First-principles data

NiAuSn3 (001) (space group No. 14), 8.4 Å film
functional: HISS
calculated band gap: 0.00 eV

CsYTe2 (space group No. 63)
functional: MS0
calculated band gap: 1.79 eV

ScAsTe (space group P4/nmm), (100) surface, 9.7 Å film
functional: HSE12s+SOC
calculated band gap: 0.00 eV

YSc2Al6 (space group P6/mmm)
functional: SG4
calculated band gap: 0.00 eV

Zr2PdH2 (100) (space group No. 139), 7.9 Å film
functional: HSE06 hybrid DFT
calculated band gap: 0.00 eV

RbBa2TaO5 (space group No. 71)
functional: HSE12
calculated band gap: 5.25 eV

tetragonal perovskite SnTiO3
functional: GW (G0W0@PBE)
calculated band gap: 2.40 eV
measured: SnTiO3 (R-3): band gap 1.82 eV (powder, diffuse reflectance)

Fe2CoPtB2 (space group Fmm2), (110) surface, 3.7 Å film
functional: HSE06 hybrid DFT
calculated band gap: 0.00 eV

CuAg2O (space group No. 12)
functional: BEEF-vdW
calculated band gap: 0.00 eV

ordered Cd0.5Zn0.5S (100) (space group No. 115), 9.8 Å film
functional: HSE06 hybrid DFT
calculated band gap: 2.83 eV

ordered LiGaSe0.5S1.5 (space group No. 5)
functional: HSE06 hybrid DFT
calculated band gap: 3.96 eV

ordered PbSe0.4Te0.6 (space group No. 139)
functional: HISS
calculated band gap: 0.96 eV

MnIrCoAl (110) (space group No. 216), 8.3 Å film
functional: r2SCAN meta-GGA
calculated band gap: 0.00 eV

PbSnTeS (space group No. 47)
functional: r2SCAN meta-GGA
calculated band gap: 0.00 eV

MgSc5Se6 (010) (space group No. 12), 11.5 Å film
functional: DFT (PBEsol)
calculated band gap: 0.00 eV

HfPd4Zn5 (space group P4/mmm), (110) surface, 6.5 Å film
functional: HSE06 hybrid DFT
calculated band gap: 0.00 eV

CaMgGe (001) (space group No. 62), 4.1 Å film
functional: HSE06 hybrid DFT
calculated band gap: 0.67 eV

TiTa2WN4 (11-20) (space group No. 156), 4.3 Å film
functional: r2SCAN+D3(BJ)+SOC
calculated band gap: 0.00 eV

LiAuS2 (010) (space group No. 12), 12.4 Å film
functional: HSEsol
calculated band gap: 1.06 eV

ordered Rb0.5Na0.5HgBr3 (11-20) (space group No. 148), 14.2 Å film
functional: HSE06 hybrid DFT
remark: doubtful: the cells may differ in a second way, such as a distortion that only some of them made, so their differences needn't come from the stated change
calculated band gap: 3.57 eV

TaRh2 (001) (space group No. 63), 5.8 Å film
functional: PBEsol+DMFT
calculated band gap: 0.00 eV

magnesium tin nitride (MgSnN2), (100)-oriented slab, about 9 Å thick ({10-10} on the underlying hexagonal axes), with Si for the outermost Sn
functional: DFT (PBEsol)
calculated band gap: 0.93 eV

titanium orthosilicate (TiSiO4) (space group No. 113), (100) face, 4.4 Å film
functional: HSE06 hybrid DFT
calculated band gap: 5.03 eV

ordered Cd0.4Zn0.6S0.4Se0.6 (100) (space group No. 44), 6.0 Å film
functional: HSE06 hybrid DFT
calculated band gap: 2.52 eV